Computed values

Q: What does r2SCAN give for Au2P3 (C2/m)?
A: The a is 5.888 Å, the length of lattice vector b is 14.44 Å, the c-axis lattice parameter is 4.730 Å and the β (conventional cell) is 107.6 °.
Experiment gives Au2P3 (C2/m) a = 5.863, b = 14.439, c = 4.674 Å (X-ray diffraction, on the paper's own axes).

Task: estimate the r2SCAN result for Mg14AgSb (P-6m2).
Answer: a 6.271 Å and c-axis lattice parameter 10.22 Å

Q: What does PBE give for Ba substituting for Sr in Sr2ZrSnO6 (I4/m) (1 in 6)?
A: The a is 5.816 Å, the c-axis lattice parameter is 8.354 Å, the mean distance between the dopant and its 8 nearest neighbours is 2.827 Å and the relative change in mean atomic volume is 1.077 %.

Q: What does r2SCAN give for Cu5AuSn2 (Amm2)?
A: The a is 4.282 Å, the length of lattice vector b is 5.721 Å and the c-axis lattice parameter is 9.808 Å.

Task: estimate the PBEsol result for SnGe7 (Amm2).
Answer: a 4.099 Å, length of lattice vector b 8.195 Å and c-axis lattice parameter 11.61 Å

Q: What does r2SCAN give for Hf2TaNbC4 (C2/m)?
A: The a is 21.13 Å, the length of lattice vector b is 3.213 Å, the c-axis lattice parameter is 5.568 Å and the β (conventional cell) is 95.03 °.

Task: estimate the PBEsol result for a substitutional Sb impurity at the Zn site (Sb_{Zn}) in zinc aluminate (ZnAl2O4) (I4_1/amd) (1 in 4).
Answer: a 5.814 Å, c-axis lattice parameter 8.316 Å, mean distance between the dopant and its 4 nearest neighbours 2.151 Å and relative change in mean atomic volume 5.882 %

Q: What does PBEsol give for Fe substituting for Ni in β1-NiZn (P4/mmm) (12.5% Fe)?
A: The a is 2.671 Å, the c-axis lattice parameter is 3.245 Å, the mean distance between the dopant and its 12 nearest neighbours is 2.554 Å and the relative change in mean atomic volume is 0.712 %.

Task: estimate the PBE result for Fe7Co5Ni2 (Cmmm).
Answer: a 4.018 Å, length of lattice vector b 28.13 Å, c-axis lattice parameter 2.858 Å, crystal density 8.255 g cm⁻³, mean nearest-neighbour distance 2.456 Å and average distance between Ni and its 14 nearest neighbours 2.633 Å

Q: What does PBEsol give for TiNbGe2 (Cmmm)?
A: The a is 3.598 Å, the length of lattice vector b is 4.693 Å, the c-axis lattice parameter is 7.596 Å, the crystal density is 7.407 g cm⁻³, the mean nearest-neighbour distance is 2.598 Å and the closest atom–atom distance is 2.579 Å.

Q: What does PBEsol give for a substitutional N impurity at the O site (N_{O}) in silver oxide (Ag2O) (P4_2/nnm) (under -0.8% of biaxial strain in the (001) plane, 12.5% N)?
A: The a is 4.666 Å, the mean distance between the dopant and its 4 nearest neighbours is 1.977 Å and the relative change in mean atomic volume is -0.914 %.

Task: estimate the PBE result for a substitutional Mn impurity at the Fe site (Mn_{Fe}) (13-fold site) in diiron phosphide (Fe2P) (P4/nmm) (6.25% Mn).
Answer: a 3.460 Å, c-axis lattice parameter 5.736 Å, mean shortest interatomic distance from the doping site 2.224 Å and relative change in mean atomic volume 0.244 %